Calculated properties

Co6 Ni1 Pt1 (P4/nmm) / SevenNet-0 (machine-learned potential) / volume: 11 Å³ per atom
Ag1 Cu1 S1 (Ima2) / rev-vdW-DF2 / volume: 19 Å³ per atom; vs measured: Ag1 Cu1 S1 (Pmc21): volume = 17.63 Å³/atom (120 K, diffraction)
Cu2 Mg1 Y1 (P63/mmc), external pressure of 10 GPa / SevenNet-0 (machine-learned potential) / volume: 17 Å³ per atom
GeAs2 (Pbam) / SevenNet-0+D3(BJ) (machine-learned potential) / volume: 23 Å³ per atom
Ti5Ni4Al (P4/mmm) / MACE-MPA-0 (machine-learned potential) / volume: 14 Å³ per atom
Mn2CoSn (F-43m), at 20 GPa / r²SCAN / volume: 13 Å³ per atom
Cu2Cd3Sn (Cmmm) / r²SCAN / volume: 19 Å³ per atom
Hg3 S4 Te2 Zn3 (P3m1) / MACE-MPA-0 (machine-learned potential) / volume: 27 Å³ per atom
Al3 As2 Ga3 Sb4 (P3m1) / r²SCAN / volume: 27 Å³ per atom
Ge1 Ti2 (I4/mcm) / PET-OMat-S (machine-learned potential) / volume: 16 Å³ per atom
ordered Ga0.75Al0.25P0.5As0.5 (Fmm2), biaxially strained by +0.5% in the (100) plane / MS2 / volume: 22 Å³ per atom
Ag1 Se2 Y1 (C2/m), biaxially strained by -3% in the (100) plane / PET-MAD-S 1.6 (machine-learned potential) / volume: 25 Å³ per atom
Bi1 Nb2 Ni1 (P21/m), biaxially strained by +1% in the (010) plane / r²SCAN+SOC / volume: 18 Å³ per atom
ordered Mg0.2Cd0.4Hg0.4Se (C2) / PET-MAD-S 1.6 (machine-learned potential) / volume: 29 Å³ per atom
Co1 Ir2 Mo1 (Cmcm), biaxially strained by +1.5% in the (001) plane / r²SCAN / volume: 14 Å³ per atom
La3Se4 (R-3m) / optPBE-vdW / volume: 32 Å³ per atom; vs measured: La3Se4 (I-43d): volume = 26.56 Å³/atom (diffraction)